Calculated properties

Q: What does r2SCAN give for FePrB4 (space group Pbam)?
A: The volume is 10.6 Å³/atom.

As measured, ZrN (Fm-3m) has a formation enthalpy of -365.3 kJ/mol (298.15 K).
Q: What does PBE give for cubic ZrN?
A: The formation energy is -1.73 eV/atom.

Q: What does r2SCAN give for Al4NiGdGe2 (space group R-3m)?
A: The volume is 18.6 Å³/atom.

Q: What does PBE give for a (11-20) slab of trigonal BaSi2 (space group P-3m1)?
A: The surface energy is 0.45 J/m2.

Q: What does r²SCAN, with faces that a learned potential relaxed and DFT didn't give for Ga3Pt2 (space group P-3m1) (face: (0 0 1))?
A: The formation energy of a 5 nm particle, from slabs that a learned potential relaxed and DFT didn't is -0.464 eV per atom.

Q: What does PBE give for a (001) slab of Be2Pt2Ir3Ni2 (space group I4/mmm)?
A: The surface energy is 1.69 J/m2.

Q: What does band alignment in G0W0 (on r²SCAN's bands) give for the (0001) surface of CsSb4O6Cl (space group P6/mmm)?
A: The ionisation energy by G0W0 is 7.16 eV and the electron affinity by G0W0 at the most stable face is 2.37 eV.

When Nb2Cd2O7 (Fd-3m) is measured, the volume is 12.67 Å³/atom (diffraction).
Task: estimate the r2SCAN result for cubic pyrochlore Nb2Cd2O7.
Answer: volume 12.7 Å³/atom